Calculated properties

At the DFT-r2SCAN level, Ag2CdO4 [I41/a] shows a static relative permittivity of 13.5.

According to r²SCAN and PBEsol+U, Cr11K3S18 [C2/m] has a static relative permittivity of 14.0.

At the DFT-r2SCAN level, zircon erbium orthovanadate shows a static relative permittivity of 11.1.

At the r²SCAN and r²SCAN+rVV10 level, BaSrAuBi [F-43m] shows a static relative permittivity of 30.1.

At the r²SCAN and r²SCAN+rVV10 level, ordered Mg0.5Zn0.5Se [R3m] shows a static relative permittivity of 8.1.

At the DFT-r2SCAN level, CHo2N2O2 [P-3m1] shows a static relative permittivity of 10.8.

At the r²SCAN+U and HSE06 level, NiO10U3 [P-1] shows a static relative permittivity of 13.4.

At the r²SCAN and HSE06 level, DyO6RuSr2 [P21/c] shows a static relative permittivity of 21.9.

According to r²SCAN and HSE06, Cu3Nb2O8 [P-1] has a static relative permittivity of 14.8. Experimentally, Cu3Nb2O8 (P-1) has a static permittivity of 15.1 (polycrystal, 95% dense, Hakki-Coleman microwave resonator).

According to DFT-r2SCAN, P2Sr [P21/c] has a static relative permittivity of 15.3.

According to DFT-r2SCAN, La2Be2O5 (lanthanum beryllate) [C2/c] has a static relative permittivity of 36.8. In the lab, it shows a static permittivity of 25.

According to r²SCAN+U and HSE06, HMnNiO3 [Cmc21] has a static relative permittivity of 9.0.

At the DFT-r2SCAN level, As2Ru3Ti2 [R3m] shows a static relative permittivity of 52.3.

At the DFT-r2SCAN level, HoLiO2 [P21/c] shows a static relative permittivity of 12.4.

At the r²SCAN and r²SCAN+rVV10 level, Hg(NH2)Cl [Pmma] shows a static relative permittivity of 10.3.

At the r²SCAN and r²SCAN+rVV10 level, W3MoSe4S4 [P-6m2] shows a static relative permittivity of 11.7.

At the r²SCAN+U and HSE06 level, NaCoPO4 (sodium cobalt phosphate) [P21/c] shows a static relative permittivity of 5.2.

According to DFT-r2SCAN, As2LaLi3 [P-3m1] has a static relative permittivity of 27.2.

At the DFT-r2SCAN level, Ag2CdS3SeSi [Cm] shows a static relative permittivity of 9.3.

At the r²SCAN and HSE06 level, CoO2Rb3 [Pnma] shows a static relative permittivity of 8.6.

According to DFT-r2SCAN, CaO8P2Ti [C2/c] has a static relative permittivity of 13.2.

At the r²SCAN and r²SCAN+rVV10 level, BaY2Se4 [Pnma] shows a static relative permittivity of 14.2.

At the r²SCAN and r²SCAN+rVV10 level, LaSe2 [P21/c] shows a static relative permittivity of 27.4.

At the DFT-r2SCAN level, BKO8S2 [P4/ncc] shows a static relative permittivity of 5.1.